Calculated properties

When CuSr2O2Cl2 [I4/mmm] (ε_[110] = +1%, uniaxial) is calculated with PBEsol, the volume is 17.3 Å³/atom. As measured, unstrained CuSr2O2Cl2 (I4/mmm) has a volume of 17.63 Å³/atom (diffraction).
We ran HSE06 on LaNi [Cmcm] (+2% biaxial strain in the (001) plane, other dimensions held) and found that its density of states within about 0.2 eV of the Fermi level is 0.693 states/eV per atom and its mean Fermi velocity is 4.318 10⁵ m/s.
We ran LDA on Al2InVCa2S8 [P-42m] and found that its largest spin moment on one atom is 1.752 μB.
When Al3Mn4Ta [P4/mmm] is calculated with r2SCAN (remark: doubtful: the run may have ended in a false, metastable or unconverged electronic or spin state), the net magnetic moment is 0.94 μB/atom.
When BiIn4Se3 [I4/mmm] is calculated with HSE06 (remark: doubtful: it includes the strain energy of another functional's geometry), the formation energy is -0.36 eV/atom.
We ran r2SCAN+D3(BJ) on CoAuCl3 [Cmc2_1] and found that its largest spin moment on one atom is 2.544 μB.
When ordered GeSe0.25Te0.75 [Pm] (ε_[100] = +1.6%, uniaxial) is calculated with rev-vdW-DF2, the calculated smallest direct gap is 0.483 eV.
When V2O5 [Pbam] (constrained to the Ta2O5 lattice) is calculated with PBEsol (remark: doubtful), the hole mass (harmonic mean over directions) is 5.556 m_e.
We ran r2SCANh on InScLa2O6 [P2_1/c] (6 GPa) and found that its calculated band gap is 5.47 eV.
When RaAs2O6 [P-31m] (ε_[1-100] = +2.4%, uniaxial) is calculated with PET-MAD-S 1.6 (machine-learned potential), the energy relative to the unstrained cell is 4.207 meV/atom and the uniaxial stress, positive in tension is 4.027 GPa.
When cubic ReK2Cl6 (uniaxial [001] strain of +3%, laterally clamped) is calculated with MACE-MPA-0 (machine-learned potential) (remark: not the ground state), the energy relative to the unstrained cell is 1.416 meV/atom and the uniaxial stress, positive in tension is 0.514 GPa.
We ran r2SCAN on Hf2Ge [I4/mcm] (-1.5% uniaxial strain along [110]) (remark: doubtful) and found that its density of states within about 0.2 eV of the Fermi level is 0.360 states/eV per atom.
We ran HSE06 on zircon-type VScO4 [I4_1/amd] ((001) in-plane biaxial strain of +2%) and found that its volume is 12.1 Å³/atom. In the lab, unstrained VScO4 (I41/amd) shows a volume of 11.79 Å³/atom (296 K, diffraction).
When Hf5Se4 [I4/m] (on the lattice of Hf5Te4) is calculated with PBEsol, the density of states within about 0.2 eV of the Fermi level is 0.646 states/eV per atom.
We ran PBEsol on W3Ta [Immm] ((100) in-plane biaxial strain of -3%) and found that its density of states within about 0.2 eV of the Fermi level is 0.392 states/eV per atom, its mean Fermi velocity is 8.104 10⁵ m/s, its energy relative to the unstrained cell is 52.64 meV/atom and its mean in-plane stress, positive in tension is -17.56 GPa.
When Fe14MnSi [Cmmm] (ε_[100] = +2.25%, uniaxial) is calculated with r2SCAN, the density of states within about 0.4 eV of the Fermi level is 0.686 states/eV per atom, the spin polarisation near the Fermi level is -9.01 % and the largest spin moment on one atom is 2.570 μB.
When AgCr4MnSe8 [F-43m] (-1.6% biaxial strain in the (001) plane) is calculated with r2SCAN, the net magnetic moment is 1.14 μB/atom.
We ran r2SCAN+D3(BJ)-ATM on NbLiO3 [R3m] and found that its volume is 12.3 Å³/atom. Measurements on NbLiO3 (R3c) find a volume of 10.62 Å³/atom (diffraction).
When Pd5RhCo10 [C222] is calculated with optPBE-vdW, the calculated band gap is 0.00 eV.
When LaNiO6Br [P312] (spins up-up-down) is calculated with revPBE0, the calculated band gap is 2.87 eV.
When YBi2S4Cl [C2/m] is calculated with LAK, the mean electron effective mass is 0.31 m_e.
We ran r2SCAN on CdBaO2 [P4/mmm] and found that its formation energy is -1.78 eV/atom.
When VHf2S5Te [P3m1] is calculated with rVV10, the formation energy is -1.23 eV/atom.
We ran MACE-MPA-0 (machine-learned potential) on InFe6Ge [P4/mmm] and found that its elastic constant C44 is 105.1 GPa, its Poisson's ratio (Hill average) is 0.344, its longitudinal speed of sound in a polycrystal is 5.257 km/s, its transverse speed of sound in a polycrystal is 2.561 km/s and its elastic Debye temperature is 363.7 K.
When WMg2N3 [C2/c] is calculated with HSE06, the formation energy is -0.76 eV/atom.
When AuPd3Lu [P1] is calculated with r2SCAN, the density of states within about 0.4 eV of the Fermi level is 0.481 states/eV per atom.
We ran rev-vdW-DF2 on ordered SnSe0.5Te0.5 [Cm] and found that its volume is 29.9 Å³/atom.
When Al2W [I4/mmm] is calculated with MACE-MPA-0 (machine-learned potential), the formation energy is -0.01 eV/atom.
When SnPt3S8 [C2/m] (+2.4% biaxial strain in the (100) plane, other dimensions held) is calculated with r2SCAN+rVV10, the energy relative to the unstrained cell is 16.02 meV/atom and the mean in-plane stress, positive in tension is 5.214 GPa.
We ran SevenNet-0 (machine-learned potential) on Ni2PtRu3 [Cmmm] and found that its volume is 13.3 Å³/atom.
We ran HISS on ZnSnSb2 [I-42d] (+2.4% uniaxial strain along [110]) and found that its calculated band gap is 0.75 eV. In experiments on unstrained ZnSnSb2 (chalcopyrite, I-42d), the band gap is 0.4 eV.
When Ni2GeSi [P21/m] (-2% biaxial strain in the (001) plane) is calculated with r2SCAN, the lattice constant a is 5.128 Å, the lattice constant b is 3.299 Å, the lattice constant c is 5.843 Å, the density is 7.328 g/cm³, the mean distance to the nearest neighbour is 2.280 Å and the shortest distance from Si to its first shell of neighbours is 2.250 Å.